## C4H10Cl3N2O2U (P-1)
r2SCAN+rVV10 results
2p-projected electron count per N site in the occupied bands: 3.5
centroid of the occupied N 2p PDOS (E_VBM = 0): -6.17 eV
1s-projected electron count per H site in the occupied bands: 0.5
centroid of the occupied H 1s PDOS (E_VBM = 0): -8.68 eV
6d-projected electron count per U site in the occupied bands: 1.3
centroid of the occupied U 6d PDOS (E_VBM = 0): -5.95 eV

## CsNp(PO4)2 (P-3)
r2SCAN+U results
volume: 18 Å3/atom

## Ba2Ag3Zn2 (Cmcm)
r²SCAN results
CIELAB lightness: 85
CIE a*: -3
color parameter b*: 8
CIELAB chroma: 8

## C24H22N8O8Zn (P-1)
HSE results
calculated bandgap energy: 3.1 eV

## MnSb2O6 (P42/mnm)
r2SCAN+U results
calculated bandgap energy: 0.1 eV
measured: MnSb2O6 (P321): band gap = 1.78 eV (nanostructure, photoacoustic spectroscopy)

## TlH3F4 (R-3c)
r²SCAN results
energy above the convex hull: 0.0 meV atom⁻¹
crystal binding energy relative to isolated atoms: 3.35 eV atom⁻¹
mass density: 4.54 g/cm^3
formation energy with SOC: -1.744 eV atom⁻¹

## Ca5Pd6Si6 (Im-3m)
r²SCAN results
average Bader charge of Ca: 1.41 e
average Bader charge of Pd: -0.86 e
average Bader charge of Si: -0.32 e

## europium aluminum borate (C2)
r²SCAN results
magnetization M: 0.3 μ_B/atom

## EuBi2O4I (P4/mmm)
r²SCAN results
CBM effective mass: 19.00 m_e

## LiTaS3 (C2/m)
r²SCAN results
electron effective mass at 6° from the a axis: 0.83 m_e
electron mass parallel to the b-axis: 0.92 m_e
electron m* at 6° relative to the a–b plane normal: 2.1 m_e

## MgZr8 (I4/mmm)
r²SCAN results
energy width ΔE of the hyperbolic window: 0.00 eV
average interband contribution to Im(ε) in the 800–2500 nm range: 55

## LaAu5Si2 (Immm)
r²SCAN results
La 5d partial density of states at the Fermi level per eV per La atom: 0.58
La 4f partial density of states at the Fermi level per eV per La atom: 0.091
Au 5d partial density of states at the Fermi level per eV per Au atom: 0.091
Si 3p partial density of states at the Fermi level per eV per Si atom: 0.35

## CaAlIrO6 (P-31c)
r²SCAN results
ωp: 0.43 eV
root mean square (RMS) electron velocity on the Fermi surface: 0.77 ×10⁵ m/s
electrical resistivity times electron MFP: 221 ×10⁻¹⁶ Ω m²
ωp,min: 0.30 eV
highest plasma frequency ωp in any direction: 0.48 eV
resistivity × MFP along the best axis: 184 ×10⁻¹⁶ Ω m²

## NdMn2Si2 (I4/mmm)
r²SCAN results
5d-projected electron count per Nd site in the occupied bands: 2.4
occupied Nd 5d band centre relative to EF: -2.93 eV
3d-projected electron count per Mn site in the occupied bands: 5.6
occupied Mn 3d band centre relative to EF: -3.17 eV
3p-projected electron count per Si site in the occupied bands: 3.2
occupied Si 3p band centre relative to EF: -3.34 eV

## MoNiPt6 (P4/mmm)
r²SCAN results
DOS(EF): 0.90 per eV per atom

## C8H10N6O5 (P21)
r2SCAN+rVV10 results
2p-projected electron count per C site in the occupied bands: 2.6
centroid of the occupied C 2p PDOS (E_VBM = 0): -5.00 eV
1s-projected electron count per H site in the occupied bands: 0.6
centroid of the occupied H 1s PDOS (E_VBM = 0): -5.48 eV
2p-projected electron count per O site in the occupied bands: 4.5
centroid of the occupied O 2p PDOS (E_VBM = 0): -3.32 eV

## Na4Co3PaO8 (C2/m)
r2SCAN+U results
hole effective mass along the b axis: 0.70 m_e
hole effective mass along a: 1.2 m_e

## AcHICl (R3m)
r2SCAN+rVV10 results
m* of holes parallel to the (001) plane: 1.6 m_e
hole effective mass along c: 12 m_e

## Mn4Co3Ni (P4/mmm)
r²SCAN results
3d-projected electron count per Mn site in the occupied bands: 5.7
occupied Mn 3d band centre relative to EF: -2.18 eV
3d-projected electron count per Co site in the occupied bands: 7.9
occupied Co 3d band centre relative to EF: -1.80 eV
3d-projected electron count per Ni site in the occupied bands: 8.8
occupied Ni 3d band centre relative to EF: -2.53 eV

## Na3Mn2Br8 (C2/m)
r2SCAN+U+rVV10 results
volume: 27 Å3/atom

## Hf6CoRu5 (Immm)
r²SCAN results
magnetization M: 0.0 μ_B/atom

## Fe3Rh4Zn (Pmmm)
r²SCAN results
volume: 13 Å3/atom

## Sr2MgPd4Ge3 (P-4m2)
r²SCAN results
interband imaginary permittivity ε″ at 3 eV: 6.1
interband imaginary permittivity ε″ at 5 eV: 5.3

## Y2Cu2Se (R-3m)
r²SCAN results
absorption cross section per unit volume of a small sphere in water from 400 to 700 nm: 27 μm²/μm³
absorption cross section per unit volume of a small sphere in water from 700 to 1350 nm: 7.5 μm²/μm³